First-principles data

[PET-OMAD-S (machine-learned potential)] ScAlN₂ (R3̄m, rhombohedral), lattice fixed to that of InAlN₂: C44 = 92.57 GPa, Poisson's ratio from the Hill-averaged bulk and shear moduli = 0.218, polycrystalline longitudinal elastic wave velocity vl = 8.935 km/s, polycrystalline shear wave velocity = 5.363 km/s, elastic Debye temperature θD = 809.7 K
[SevenNet-l3i5 (machine-learned potential)] ScSbO4 (I-4): C44 = 11.68 GPa, Poisson's ratio from the Hill-averaged bulk and shear moduli = 0.278, polycrystalline longitudinal elastic wave velocity vl = 3.725 km/s, polycrystalline shear wave velocity = 2.066 km/s, elastic Debye temperature θD = 227.8 K
[MACE-MPA-0 (machine-learned potential)] NbW4GeSi9 (I4mm): C44 = 163.7 GPa
[PET-MAD-S 1.6+D3(BJ) (machine-learned potential)] SnHfSSe3 (P3m1): C44 = 8.81 GPa, Poisson's ratio from the Hill-averaged bulk and shear moduli = 0.257
[PET-OMat-S (machine-learned potential)] CrMn₂ScN (P4/mmm, tetragonal): C44 = 66.98 GPa, Poisson's ratio from the Hill-averaged bulk and shear moduli = 0.294, polycrystalline longitudinal elastic wave velocity vl = 6.251 km/s, polycrystalline shear wave velocity = 3.374 km/s, elastic Debye temperature θD = 492.9 K
[PET-OMat-S (machine-learned potential)] TiCuAl (P3m1, trigonal): C44 = 34.17 GPa, Poisson's ratio from the Hill-averaged bulk and shear moduli = 0.356, polycrystalline longitudinal elastic wave velocity vl = 5.186 km/s, polycrystalline shear wave velocity = 2.454 km/s, elastic Debye temperature θD = 334.1 K
[PET-OMat-S+D3(BJ) (machine-learned potential)] In₂GaP₃ (I4̄m2, tetragonal), lattice fixed to that of In₂GaAs₃ (remark: doubtful: a control may not isolate what it is meant to, or may not be quite as described): C44 = 41.69 GPa
[AM05] rock-salt zirconium mononitride: C44 = 125.7 GPa, Poisson's ratio from the Hill-averaged bulk and shear moduli = 0.248, polycrystalline longitudinal elastic wave velocity vl = 8.136 km/s, polycrystalline shear wave velocity = 4.708 km/s, elastic Debye temperature θD = 682.5 K; vs measured: C44 138 GPa (rock salt), Poisson's ratio 0.25, Debye temperature 515 K (B1, calorimetric, computed per mole of metal atoms, not per mole of all atoms, low-temperature specific heat)
[SevenNet-l3i5 (machine-learned potential)] CsAlSiO₄ (P6₃, hexagonal): C44 = 43.29 GPa, Poisson's ratio from the Hill-averaged bulk and shear moduli = 0.231, polycrystalline longitudinal elastic wave velocity vl = 5.910 km/s, polycrystalline shear wave velocity = 3.494 km/s, elastic Debye temperature θD = 451.8 K
[PET-OMAD-S (machine-learned potential)] MgCu₆Zn (P4/mmm, tetragonal): C44 = 79.45 GPa, Poisson's ratio from the Hill-averaged bulk and shear moduli = 0.315, polycrystalline longitudinal elastic wave velocity vl = 4.813 km/s, polycrystalline shear wave velocity = 2.499 km/s, elastic Debye temperature θD = 361.2 K
[PET-OMat-S (machine-learned potential)] FeAl₂ (I4/mmm, tetragonal), lattice fixed to that of RuAl₂: C44 = 112.9 GPa, Poisson's ratio from the Hill-averaged bulk and shear moduli = 0.193, polycrystalline longitudinal elastic wave velocity vl = 6.256 km/s, polycrystalline shear wave velocity = 3.861 km/s, elastic Debye temperature θD = 526.0 K
[SevenNet-l3i5+D3(BJ) (machine-learned potential)] WSnS4 (P-6m2): C44 = 12.87 GPa
[SevenNet-l3i5 (machine-learned potential)] BaPd2PAs (P4mm): C44 = 16.53 GPa
[DFT-PBEsol] Ta (Im-3m): C44 = 77.15 GPa, Poisson's ratio from the Hill-averaged bulk and shear moduli = 0.349, polycrystalline longitudinal elastic wave velocity vl = 4.225 km/s, polycrystalline shear wave velocity = 2.036 km/s, elastic Debye temperature θD = 261.4 K; vs measured: C44 81.8 GPa (single crystal, 298 K, adiabatic), Poisson's ratio 0.35 (bcc, soft annealed), longitudinal speed of sound 4.1 km/s (polycrystal, 293 K), transverse speed of sound 2 km/s (293 K), Debye temperature 240 K (compiled low-temperature limit)
[PET-MAD-S 1.6+D3(BJ) (machine-learned potential)] Li₂BiSbO₆ (R3, rhombohedral): C44 = 102.6 GPa, Poisson's ratio from the Hill-averaged bulk and shear moduli = 0.223, polycrystalline longitudinal elastic wave velocity vl = 6.033 km/s, polycrystalline shear wave velocity = 3.602 km/s, elastic Debye temperature θD = 537.9 K
[MACE-MPA-0 (machine-learned potential)] Mn₆AgNi (P4/mmm, tetragonal): C44 = 96.13 GPa, Poisson's ratio from the Hill-averaged bulk and shear moduli = 0.225, polycrystalline longitudinal elastic wave velocity vl = 4.619 km/s, polycrystalline shear wave velocity = 2.753 km/s, elastic Debye temperature θD = 384.7 K